Computed values

- Cs2Co2PdSe4 [Fmmm]: hybrid DFT (HSE06) calculated energy band gap 1.85 eV
- MoGa4 [Im-3m]: DFT (r2SCAN) modulus of rigidity (G) 68.1 GPa, elastic modulus (E) 166 GPa, Poisson ratio (ν) 0.22, ρ 6.27 g/cc, incompressibility K 98.7 GPa, A^U 0.48
- Pd2CuIn [I4/mmm]: DFT (r2SCAN) volume-normalised absorption cross-section of a small spherical particle in water over 400–700 nm 24 μm²/μm³, volume-normalised absorption cross-section of a small spherical particle in water over 700–1350 nm 5.5 μm²/μm³
- NbMnRu2 [Fm-3m]: DFT (r2SCAN) calculated energy band gap 0.00 eV
- Pd8AlSi2 [C2/m]: DFT (r2SCAN) Pd 4d partial density of states at the Fermi level per eV per Pd atom 0.26, Al 3p partial density of states at the Fermi level per eV per Al atom 0.44, Si 3p partial density of states at the Fermi level per eV per Si atom 0.40
- Ca2HgO2Cl2 [C2/m]: DFT (r2SCAN) n-type DOS effective mass 0.68 m_e, 300 K effective density of conduction-band states NC 1.4e+19 cm^-3, energy difference between the first and second conduction bands 2.64 eV, hole eff. mass 3.1 m_e, density-of-states mass md* for holes 6.0 m_e, valence-band effective DOS at 300 K 3.7e+20 cm^-3
- Sc2Te3 [P21/m]: r²SCAN+rVV10 shifted to the HSE06 gap 589 nm refractive index along an indicatrix axis inclined at 17° to a 3.71, nb(589 nm) 3.85, refractive index at 30° from [001] at a wavelength of 589 nm 3.83
- Zr6Fe16Si7 [I4/mmm]: DFT (r2SCAN) formation enthalpy -0.41 eV per atom
- RbSrSbCl6 [P312]: r²SCAN+rVV10 me* 1.40 m_e
- HfNbAu6 [C2/m]: DFT (r2SCAN) number of 5d electrons per hafnium atom in filled states 3.1, DOS-weighted average of E − EF over occupied Hf 5d states -3.21 eV, number of 4d electrons per niobium atom in filled states 4.4, DOS-weighted average of E − EF over occupied Nb 4d states -2.53 eV, number of 5d electrons per gold atom in filled states 9.6, DOS-weighted average of E − EF over occupied Au 5d states -5.03 eV
- IrTe7Br7 [P-1]: r²SCAN+rVV10 volume per atom 31.2 Å3/atom
- TiSi2-type RuAl2: DFT (r2SCAN) modulus of rigidity (G) 115 GPa, elastic modulus (E) 286 GPa, Poisson ratio (ν) 0.24, ρ 6.24 g/cc, incompressibility K 183 GPa, A^U 0.28; vs measured: density = 6.206 g/cm³ (X-ray)
- Na4BiH [C2/m]: r²SCAN+rVV10 volume per atom 25.0 Å3/atom
- PdAu3Zn [P-1]: DFT (r2SCAN) plasma energy ħω_p 6.91 eV, root-mean-square Fermi velocity 9.88 ×10⁵ m/s, interconnect figure of merit ρλ 10.6 ×10⁻¹⁶ Ω m², lowest Drude plasma frequency 6.51 eV, maximum plasma frequency 7.22 eV, ρλ along the most favorable axis 9.67 ×10⁻¹⁶ Ω m²
- Sc3Co [P212121]: DFT (r2SCAN) resistivity × MFP, worst axis 56.2 ×10⁻¹⁶ Ω m²
- MnPtTiO6 [P-31c]: r²SCAN+U number of 2p electrons per oxygen atom in filled states 4.9, occupied O 2p band center relative to the valence band maximum -3.60 eV
- Y3Au2Zn3 [Cmcm]: DFT (r2SCAN) volume-normalised absorption cross-section of a small spherical particle in water over 400–700 nm 30 μm²/μm³, volume-normalised absorption cross-section of a small spherical particle in water over 700–1350 nm 4.3 μm²/μm³
- C8H14Cl2N2O2Pd [P-1]: hybrid DFT (HSE06) calculated direct gap Eg^dir 4.10 eV, calculated SOC-corrected band gap 4.06 eV
- SrCu2GaS4 [I-42m]: DFT (r2SCAN) shortest Ga–S bond length 2.27 angstrom, shortest Cu–S bond length 2.37 angstrom, shortest Sr–S bond length 2.99 angstrom
- ZrMn2Ge2 [I4/mmm]: DFT (r2SCAN) unscreened Drude ħω_p 4.02 eV, minimum Drude plasma frequency over polarization directions 3.73 eV, lowest bulk plasmon energy 17.68 eV, solar absorptance of an opaque sample 46 %, VLT (10 nm film) 26 %, hyperbolic bandwidth 0.00 eV
- K4I3Cl [Cmmm]: r²SCAN+rVV10 calculated direct band gap with SOC 4.10 eV
- FeSn [C2/m]: DFT (r2SCAN) volume per atom 17.9 Å3/atom; vs measured: FeSn (P6/mmm): volume = 18.15 Å³/atom (diffraction)
- Cs4USe4 [I-42m]: r²SCAN+rVV10 formation enthalpy -1.41 eV per atom
- FeP2O7 [P-1]: r²SCAN+U shortest P–O bond length 1.50 angstrom, shortest Fe–O bond length 1.94 angstrom